Computed values

- protactinium antimonide Pa3Sb4 (No. 220), -0.5% uniaxial strain along [110]: MACE-MPA-0 (machine-learned potential) volume 26.9 Å³ per atom
- cadmium selenide (CdSe), 2D sheet: DFT-PBEsol electron affinity 4.68 eV
- beryllium selenide (BeSe) (No. 136): DFT-PBEsol mean electron mass 0.46 electron masses
- magnesium germanium nitride (MgGeN2) (No. 160), at 15 GPa: DFT-HSE06 theoretical smallest direct gap 1.904 eV [experiment: MgGeN2 (Pna21): band gap = 4.28 eV (film, optical transmittance)]
- K7VSb4 (Pmn21): DFT-PBE largest spin moment on one atom 0.000 μB
- BiCuFN (No. 156), on the lattice of CuInNF: MS2 theoretical band gap 0.00 eV
- lanthanum yttrium lutetium oxide La2Y3LuO9 (No. 8): DFT-PBE shortest distance from La to its first shell of neighbours 2.327 Å, longest distance from La to its first shell of neighbours 2.803 Å
- molybdenum dibromide dioxide (MoO2Br2), 2D sheet, -0.5% biaxial strain in its plane: HSE06@PBE electron affinity 5.10 eV
- MgMn6Sn6 intermetallic (No. 191): DFT-PBEsol theoretical band gap 0.00 eV
- xenotime-type lutetium phosphate: MACE-MPA-0 (machine-learned potential) volume 11.7 Å³ per atom [experiment: volume = 11.40 Å³/atom (diffraction)]
- CoNi3Si8 (Imma): DFT-r2SCAN (remark: doubtful) density of states within about 0.4 eV of the Fermi level 0.149 states/eV per atom
- FeMnNi2 intermetallic (No. 216): DFT-PBEsol (remark: not the ground state) density 8.526 g/cm³, mean distance to the nearest neighbour 2.435 Å, lattice constant a 5.623 Å, mean distance from the Mn site to its 8 nearest neighbours 2.435 Å